Calculated properties

orthorhombic copper metagermanate, -0.5% biaxial strain in the (001) plane by r2SCAN+rVV10 (remark: not the ground state) → net magnetic moment μ 0.2 μB/atom
Cs3F2Br [P-3m1, No. 164], on the lattice of Cs3F2Cl by r2SCAN (remark: without LO-TO splitting) → top zone-centre optical mode 208 cm-1
NaBaAgGeSe4 [I-4] by PBEsol → electron band mass 0.21 m0
gamma-GaSe [R3m], -0.8% uniaxial strain along [11-20] by HSE06+D3 → theoretical smallest valence-to-conduction band gap at the same k-point 1.983 eV, E_strained − E_unstrained 0.530 meV atom⁻¹, uniaxial stress σ (positive in tension) -0.826 GPa [observed: unstrained GaSe (R3m): band gap = 2.0 eV]